DFT results

tetragonal In2CS (P-4m2, No. 115)
functional: HSE
remark: doubtful
mean electron mass: 0.10 electron masses

Ni2PtAl3 (Cmmm), on the lattice of Ru2PtAl3
functional: r2SCAN+rVV10
density of states within about 0.2 eV of the Fermi level: 0.402 states/eV per atom

hexagonal LiO, started as P63/mmc
functional: HSE
calculated smallest direct gap: 4.382 eV
experiment: optical gap = 3.0 eV (powder, 295 K, UV/Vis diffuse reflectance)

monoclinic Ta5NbS8 (Pm, No. 6), at 3 GPa
functional: r²SCAN
density of states within about 0.4 eV of the Fermi level: 0.368 states/eV per atom

C16H11ClO (P1)
functional: r2SCAN+D3(BJ)
volume: 9.9 Å³ per atom
experiment: volume = 10.22 Å³/atom (100 K, diffraction)

orthorhombic CsUCuSe3 (Cmcm, No. 63), +0.5% biaxial strain in the (100) plane
functional: GGA-PBEsol
longest distance from U to its first shell of neighbours: 2.809 Å
strain normal to the (100) plane: -0.179 %

orthorhombic BaSrHfS4 (Cmmm, No. 65), +1% biaxial strain in the (001) plane, other dimensions held
functional: GGA-PBEsol
remark: doubtful
mean electron mass: 0.23 electron masses

cubic CoNi3Se4 (P-43m, No. 215)
functional: GGA-PBEsol
elastic constant C44: 17.77 GPa
largest spin moment on one atom: 1.014 μB
magnetocrystalline anisotropy (positive for an easy axis): 0.000 meV/atom
magnetocrystalline anisotropy per volume (positive for an easy axis): 0.000 MJ/m³
orbital moment of the most magnetic element: 0.037 μB
Poisson's ratio (Hill average): 0.319

MgLa3O (Pmmm)
functional: HSE
elastic Debye temperature: 242.5 K

hexagonal Ni2Co3In3 (P-62m, No. 189)
functional: PBEsol+DMFT
largest lasting moment of a d shell in the paramagnet: 1.129 μB
largest instantaneous moment of a d shell: 1.667 μB
mass enhancement of the quasiparticles: 3.535

tetragonal V5Ru4Ni (P4/mmm, No. 123)
functional: r²SCAN
density of states within about 0.2 eV of the Fermi level: 1.332 states/eV per atom

orthorhombic YPdMn (Pmma, No. 51)
functional: GGA-PBEsol
remark: not the ground state; doubtful
volume: 18.5 Å³ per atom